Calculated properties

BaY in P-6m2 was studied in HSE06 hybrid DFT, where its calculated band gap E$_g$ equals 0.0 eV.
Cs$_2$AuCl in Cmcm ((001) in-plane biaxial strain of +1.2%) was studied in PBEsol+D3(BJ), where its calculated band gap E$_g$ equals 0.6 eV.
Within HSE06 hybrid DFT, KSnSb in P3m1 (on the lattice of RbSnSb) is found to have a calculated band gap E$_g$ of 0.6 eV. In the lab, unstrained KSnSb (P63mc) shows an optical gap of 0.54 eV (from a Tauc plot for an indirect gap, at an unstated temperature, by diffuse reflectance).
Within r2SCAN meta-GGA, W$_3$MoC$_4$ in Cmm2 is found to have a calculated band gap E$_g$ of 0.0 eV.
Within TPSSh, Ba$_3$NF$_3$ in Pm-3m is found to have a calculated band gap E$_g$ of 1.4 eV.
ScHfZnGa in P4mm was studied in HISS, where its calculated band gap E$_g$ equals 0.0 eV.
Zn$_2$Ga$_2$Sn$_2$Sb$_5$As in C2 was studied in HSE06 hybrid DFT (remark: doubtful), where its calculated band gap E$_g$ equals 0.2 eV.
Within DD-r2SCANH, MgCd2S2Se in Imm2 is found to have a calculated band gap E$_g$ of 3.1 eV.
SrRhNi in Imma was studied in r2SCAN+rVV10, where its calculated band gap E$_g$ equals 0.0 eV.
KLiPdCl$_6$ in P312 ((11-20) biaxial strain, ε$_∥$ = -2.4%, ε$_⊥$ = 0) was studied in r2SCAN meta-GGA, where its calculated band gap E$_g$ equals 1.7 eV.
Na$_3$LiSr$_2$Se$_4$ in Cm was studied in HSE06 hybrid DFT, where its calculated band gap E$_g$ equals 3.4 eV.
Within BLYP, In$_5$As$_3$O$_3$ in Pmm2 is found to have a calculated band gap E$_g$ of 0.0 eV.
Within HSE06 hybrid DFT, AuGe$_2$ in C2/c is found to have a calculated band gap E$_g$ of 0.0 eV.
cubic indium mononitride was studied in HSE06 hybrid DFT, where its calculated band gap E$_g$ equals 0.5 eV. Measurements on InN (F-43m) find a band gap of 0.61 eV (zincblende, direct).
Within HSE06 hybrid DFT, Au$_5$Ag in Cmmm (+1% uniaxial deformation along [010]) is found to have a calculated band gap E$_g$ of 0.0 eV.
CdZn$_4$O$_5$ in R3m ((0001) in-plane biaxial strain of +1%) was studied in HSE06 hybrid DFT, where its calculated band gap E$_g$ equals 1.8 eV.
magnesium telluride (MgTe) in Fm-3m ((001) in-plane biaxial strain of +1.5%) was studied in HSE06 hybrid DFT, where its calculated band gap E$_g$ equals 0.9 eV. When unstrained MgTe (phase not stated) is measured, the band gap is 3.5 eV (approximate value).
Within HISS, Na$_2$Al$_2$OSe$_3$ in C2 is found to have a calculated band gap E$_g$ of 3.7 eV.
Within HSE06 hybrid DFT, Ag2SiS3 in Cmc21 is found to have a calculated band gap E$_g$ of 2.4 eV.
Within DFT (PBEsol), beta-gallium sesquioxide (-2.4% uniaxial deformation along [100]) is found to have a calculated band gap E$_g$ of 2.3 eV. In the lab, unstrained Ga2O3 (β, C2/m) shows a band gap of 4.85 eV.
Ge$_3$S$_3$Se$_2$Te in P3m1 was studied in HSEsol+SOC, where its calculated band gap E$_g$ equals 0.0 eV.
KNaLiAsS$_4$ in I-4 was studied in DFT-LDA, where its calculated band gap E$_g$ equals 1.8 eV.
Ag$_2$ZnGa in Cmmm was studied in DFT (PBEsol), where its calculated band gap E$_g$ equals 0.0 eV.
Within M08-SO, Na3Ag3Sb2 in R-3m is found to have a calculated band gap E$_g$ of 2.5 eV.